crystal, space group, system, functional, remark, result, measured
rhombohedral MgCd2HgO4, "R3m, rhombohedral", -, CHGNet 0.3.0 (machine-learned potential), -, isotropic shear modulus μ (Hill approximation) 16.08 GPa; Young's modulus (Voigt–Reuss–Hill average) 45.54 GPa; elastic tensor component C11 113.6 GPa; elastic tensor component C12 78.25 GPa; elastic tensor component C13 75.37 GPa; elastic tensor component C33 130.9 GPa, -
tetragonal LaIn2SiGe, "I4mm, tetragonal", -, SevenNet-0 (machine-learned potential), -, isotropic shear modulus μ (Hill approximation) 6.50 GPa; Young's modulus (Voigt–Reuss–Hill average) 18.77 GPa; elastic tensor component C11 70.63 GPa; elastic tensor component C12 57.37 GPa; elastic tensor component C13 42.92 GPa; elastic tensor component C33 72.45 GPa, -
beta-Ge3N4, -, -, DFT (PBE), -, isotropic shear modulus μ (Hill approximation) 78.85 GPa; Young's modulus (Voigt–Reuss–Hill average) 205.5 GPa; elastic tensor component C11 281.4 GPa; elastic tensor component C12 143.4 GPa; elastic tensor component C13 84.05 GPa, "Ge3N4 (γ, spinel, Fd-3m): shear modulus 141 GPa (nanoindentation)"
Li2MgSn, P63/mmc, on the lattice of Li2MgPb, DFT (PBEsol), -, isotropic shear modulus μ (Hill approximation) 21.94 GPa; Young's modulus (Voigt–Reuss–Hill average) 52.10 GPa; elastic tensor component C11 77.52 GPa; elastic tensor component C12 26.61 GPa; elastic tensor component C13 -1.09 GPa; elastic tensor component C33 56.83 GPa, -
NbP, I41md, -, DFT (PBEsol), -, isotropic shear modulus μ (Hill approximation) 106.0 GPa; Young's modulus (Voigt–Reuss–Hill average) 270.6 GPa; elastic tensor component C11 343.9 GPa; elastic tensor component C12 169.3 GPa; elastic tensor component C13 138.2 GPa; elastic tensor component C33 261.8 GPa, "C11 350 GPa (tetragonal non-centrosymmetric, single crystal, 77 K, ultrasound pulse-echo), C33 280 GPa (tetragonal, 1.8 K, ultrasound pulse-echo with density)"
monoclinic Li2Pt7Pd7, "Cm, monoclinic", -, PET-OMat-S (machine-learned potential), -, isotropic shear modulus μ (Hill approximation) 58.20 GPa; Young's modulus (Voigt–Reuss–Hill average) 156.8 GPa; Poisson's ratio (Voigt–Reuss–Hill average) 0.347; longitudinal wave speed cL in a polycrystal 4.116 km/s; transverse elastic wave velocity in the polycrystal 1.990 km/s; Debye temperature derived from elastic moduli 270.0 K, -
Sr2HfZrO6, Pmm2, -, MACE-MPA-0 (machine-learned potential), -, isotropic shear modulus μ (Hill approximation) 59.92 GPa; Young's modulus (Voigt–Reuss–Hill average) 157.6 GPa, -
orthorhombic CaZrPd2Pb, "Cmmm, orthorhombic", -, PET-OMAD-S (machine-learned potential), -, isotropic shear modulus μ (Hill approximation) 31.96 GPa; Young's modulus (Voigt–Reuss–Hill average) 85.16 GPa, -
monoclinic YSc3Al2N6, "Cm, monoclinic", -, PET-MAD-S 1.6 (machine-learned potential), -, isotropic shear modulus μ (Hill approximation) 114.4 GPa; Young's modulus (Voigt–Reuss–Hill average) 276.4 GPa; Poisson's ratio (Voigt–Reuss–Hill average) 0.208; longitudinal wave speed cL in a polycrystal 8.399 km/s; transverse elastic wave velocity in the polycrystal 5.098 km/s; Debye temperature derived from elastic moduli 745.7 K, -
InGa2As3, P63mc, -, PET-OMat-S (machine-learned potential), -, isotropic shear modulus μ (Hill approximation) 31.54 GPa; Young's modulus (Voigt–Reuss–Hill average) 79.22 GPa; elastic tensor component C11 98.26 GPa; elastic tensor component C12 38.20 GPa; elastic tensor component C13 23.64 GPa; elastic tensor component C33 119.6 GPa, -
orthorhombic InGaNSb, "Pmm2, orthorhombic", -, SevenNet-0 (machine-learned potential), doubtful: it relaxed to a cell whose proportions differ from the given one's by over 8%, isotropic shear modulus μ (Hill approximation) 6.93 GPa; Young's modulus (Voigt–Reuss–Hill average) 19.47 GPa; Poisson's ratio (Voigt–Reuss–Hill average) 0.405; longitudinal wave speed cL in a polycrystal 2.714 km/s; transverse elastic wave velocity in the polycrystal 1.086 km/s; Debye temperature derived from elastic moduli 129.5 K, -
rhombohedral RuCoSi4, "R-3m, rhombohedral", -, SevenNet-l3i5 (machine-learned potential), -, isotropic shear modulus μ (Hill approximation) 21.19 GPa; Young's modulus (Voigt–Reuss–Hill average) 60.85 GPa; elastic tensor component C11 168.2 GPa; elastic tensor component C12 138.7 GPa; elastic tensor component C13 148.8 GPa; elastic tensor component C33 253.6 GPa, -
orthorhombic Fe3NiB4, "Imm2, orthorhombic", -, MACE-MPA-0 (machine-learned potential), -, isotropic shear modulus μ (Hill approximation) 140.6 GPa; Young's modulus (Voigt–Reuss–Hill average) 353.2 GPa; Poisson's ratio (Voigt–Reuss–Hill average) 0.256; longitudinal wave speed cL in a polycrystal 7.731 km/s; transverse elastic wave velocity in the polycrystal 4.426 km/s; Debye temperature derived from elastic moduli 738.4 K, -
antiperovskite Ca3SnO, "Pm-3m, cubic", -, MACE-MPA-0 (machine-learned potential), -, isotropic shear modulus μ (Hill approximation) 44.41 GPa; Young's modulus (Voigt–Reuss–Hill average) 107.2 GPa; elastic tensor component C11 105.7 GPa; elastic tensor component C12 38.32 GPa; elastic tensor component C44 53.42 GPa, -
chalcopyrite AgGaSe2, -, -, MACE-MPA-0 (machine-learned potential), -, isotropic shear modulus μ (Hill approximation) 15.76 GPa; Young's modulus (Voigt–Reuss–Hill average) 42.46 GPa; elastic tensor component C11 63.93 GPa; elastic tensor component C12 42.49 GPa; elastic tensor component C13 38.69 GPa; elastic tensor component C33 52.48 GPa, "C11 80.1 GPa (inelastic neutron scattering), C12 51.6 GPa (inelastic neutron scattering), C13 52.6 GPa (inelastic neutron scattering), C33 70.7 GPa (inelastic neutron scattering)"
monoclinic ordered SnSe0.2Te0.8, "C2/m, monoclinic", -, PET-OMat-S (machine-learned potential), -, isotropic shear modulus μ (Hill approximation) 19.83 GPa; Young's modulus (Voigt–Reuss–Hill average) 51.04 GPa, -
rhombohedral Mg2Cu3O5, "R3m, rhombohedral", -, SevenNet-0 (machine-learned potential), -, isotropic shear modulus μ (Hill approximation) 22.35 GPa; Young's modulus (Voigt–Reuss–Hill average) 62.97 GPa; elastic tensor component C11 170.5 GPa; elastic tensor component C12 110.6 GPa; elastic tensor component C13 83.64 GPa; elastic tensor component C33 147.4 GPa, -
cubic Sc3GaSi, "Pm-3m, cubic", -, DFT (PBE), -, isotropic shear modulus μ (Hill approximation) 39.37 GPa; Young's modulus (Voigt–Reuss–Hill average) 96.71 GPa; elastic tensor component C11 170.2 GPa; elastic tensor component C12 3.82 GPa; elastic tensor component C44 22.60 GPa; Poisson's ratio (Voigt–Reuss–Hill average) 0.228, -
GeZrCSn, P3m1, -, PET-OMat-S (machine-learned potential), -, isotropic shear modulus μ (Hill approximation) 33.27 GPa; Young's modulus (Voigt–Reuss–Hill average) 88.34 GPa; elastic tensor component C11 120.9 GPa; elastic tensor component C12 56.87 GPa; elastic tensor component C13 58.56 GPa; elastic tensor component C33 197.9 GPa, -
AlPb2VO6, Amm2, -, PET-MAD-S 1.6 (machine-learned potential), -, isotropic shear modulus μ (Hill approximation) 57.02 GPa; Young's modulus (Voigt–Reuss–Hill average) 145.8 GPa; Poisson's ratio (Voigt–Reuss–Hill average) 0.278; longitudinal wave speed cL in a polycrystal 4.730 km/s; transverse elastic wave velocity in the polycrystal 2.621 km/s; Debye temperature derived from elastic moduli 382.1 K, -
rhombohedral Ga7N2P5, "R3m, rhombohedral", -, PET-OMat-S (machine-learned potential), -, isotropic shear modulus μ (Hill approximation) 50.25 GPa; Young's modulus (Voigt–Reuss–Hill average) 125.9 GPa; elastic tensor component C11 150.3 GPa; elastic tensor component C12 54.30 GPa; elastic tensor component C13 39.97 GPa; elastic tensor component C33 196.9 GPa, -
Pb2SnGe, P-4m2, -, MACE-MPA-0 (machine-learned potential), -, isotropic shear modulus μ (Hill approximation) 7.81 GPa; Young's modulus (Voigt–Reuss–Hill average) 21.51 GPa; elastic tensor component C11 40.49 GPa; elastic tensor component C12 20.17 GPa; elastic tensor component C13 25.41 GPa; elastic tensor component C33 37.66 GPa, -
monoclinic Nb2TiVO8, "Cm, monoclinic", -, CHGNet 0.3.0 (machine-learned potential), -, isotropic shear modulus μ (Hill approximation) 24.65 GPa; Young's modulus (Voigt–Reuss–Hill average) 69.43 GPa; Poisson's ratio (Voigt–Reuss–Hill average) 0.408; longitudinal wave speed cL in a polycrystal 6.112 km/s; transverse elastic wave velocity in the polycrystal 2.409 km/s; Debye temperature derived from elastic moduli 341.9 K, -
monoclinic SnCdSi2O6, "C2/c, monoclinic", -, SevenNet-0 (machine-learned potential), -, isotropic shear modulus μ (Hill approximation) 36.95 GPa; Young's modulus (Voigt–Reuss–Hill average) 96.44 GPa; Poisson's ratio (Voigt–Reuss–Hill average) 0.305; longitudinal wave speed cL in a polycrystal 5.247 km/s; transverse elastic wave velocity in the polycrystal 2.778 km/s; Debye temperature derived from elastic moduli 390.2 K, -